TiIn (Pm-3m); r2SCAN meta-GGA (remark: doubtful); magnetic moment: 0.5 Bohr magnetons per atom
MgZnI4 (P2/m); PBE+D3(BJ); calculated direct band gap: 2.378 eV
LuYAl2O6 (Imm2); SevenNet-l3i5 (machine-learned potential); average volume per atom: 10 Å3/atom
CuAu-ordered AlGaN2 (P-4m2); DFT (PBE); wavenumber of the lowest-lying optical phonon at the Brillouin zone centre (negative if imaginary): 249.9 cm⁻¹
W3MoO12 (P4), -1.5% biaxial strain in (001), no Poisson relaxation; DFT (PBEsol); average nearest-neighbor distance ⟨dNN⟩: 1.823 Å; shortest W–X distance (X in the first shell): 1.752 Å; longest W–neighbour distance in the first coordination sphere: 1.899 Å
C (Fd-3m), at 8 GPa; DFT (PBEsol); average volume per atom: 6 Å3/atom [experiment: C (Fd-3m) at ambient pressure: volume = 5.67 Å³/atom (diffraction)]
NbMoRuCo (Pmmm), +2.4% (001) biaxial strain; DFT (PBE); longest Co–neighbour distance in the first coordination sphere: 2.769 Å; lattice strain perpendicular to the (001) planes: -3.627 %
germanium monosulfide (GeS), ultrathin sheet; MS2; electron affinity (EA): 3.4 eV